Q: What does DFT-LDA give for body-centered tetragonal In?
A: The V/N is 24.8 A^3/atom.
In experiments on it, the volume is 26.14 Å³/atom (diffraction).

Q: What does DFT (PBEsol) give for MoGeSi (space group Cmcm) (+2% biaxial strain in the (010) plane, other dimensions held) (remark: doubtful)?
A: The DOS within ~0.2 eV of EF is 0.141 states/eV per atom.

Task: estimate the optB88-vdW+U result for Au1 Cu1 Hg1 I4 (space group P222, No. 16).
Answer: average electron effective mass 0.15 m₀

Task: estimate the DFT (PBEsol) result for Al2 Ba1 O6 Zr1 (space group I-42m, No. 121).
Answer: calculated minimum vertical band gap 2.993 eV

Q: What does DFT (PBE) give for cubic SbNa₃?
A: The V/N is 26.8 A^3/atom.
When SbNa3 (P63/mmc) is measured, the volume is 29.48 Å³/atom (diffraction).

Task: estimate the DFT (PBE) result for Cd1 Mg3 Te6 Zn2 (space group Pm, No. 6).
Answer: lattice parameter a 7.845 angstrom, unit-cell parameter b 4.536 angstrom, unit-cell edge length c 11.16 angstrom, density 4.522 g/cc, mean nearest-neighbour (NN) spacing 2.749 angstrom and β angle of the conventional unit cell 90.03 °

Q: What does LAK give for ordered Ge₁.₅Si₁.₅N₄ (space group R-3m, No. 166)?
A: The harmonic average of the effective mass of holes over crystal directions is 0.671 m₀.

Task: estimate the DFT (PBE) result for ordered Hf₀.₂₅Zr₀.₅Ti₀.₂₅N (space group Imm2, No. 44).
Answer: distance from Ti to its farthest first-shell neighbor 2.225 angstrom

Task: estimate the TASK result for Ge3 Si2 Sn1 (space group Imm2, No. 44) (+2.4% biaxial strain in the (001) plane, other dimensions held).
Answer: calculated minimum vertical band gap 1.165 eV

Task: estimate the DFT (PBEsol) result for Cd3Zn5 (space group Pmm2) (at 12 GPa).
Answer: calculated electronic band gap 0.00 eV

Q: What does DFT (PBEsol) give for Mo1 N6 Nb5 (space group P-6m2, No. 187)?
A: The DOS within ~0.4 eV of EF is 0.196 states/eV per atom.

Task: estimate the PBE+D3(BJ) result for Se (space group P3₁21, No. 152) (-2% uniaxial strain along [11-20]).
Answer: mean ε_trans 0.462 %

Task: estimate the DFT (PBE) result for Fe1 Mn1 O6 Sr2 (space group Fm-3m, No. 225) (at 5 GPa).
Answer: lattice parameter a 7.635 angstrom, density 5.700 g/cc, mean nearest-neighbour (NN) spacing 2.064 angstrom, shortest Mn nearest-neighbour distance 1.914 angstrom, distance from Mn to its farthest first-shell neighbor 1.914 angstrom and volume change -3.043 %

Task: estimate the DFT (PBEsol) result for InGa2Al2P5 (space group R3m) (+1.5% biaxial strain in the (11-20) plane).
Answer: lattice parameter a 3.949 angstrom, unit-cell edge length c 48.80 angstrom, density 3.543 g/cc, mean nearest-neighbour (NN) spacing 2.396 angstrom, shortest P nearest-neighbour distance 2.376 angstrom and distance from P to its farthest first-shell neighbor 2.563 angstrom

Q: What does GLLB-SC give for an atomically thin sheet of As1 Hg3 I1 Se4 (+1% biaxial strain in its plane)?
A: The calculated minimum vertical band gap is 3.103 eV.

Task: estimate the PBE+D3(BJ) result for Hf4SSe6Te (space group Pm) (-1.2% biaxial strain in the (001) plane).
Answer: V/N 24.0 A^3/atom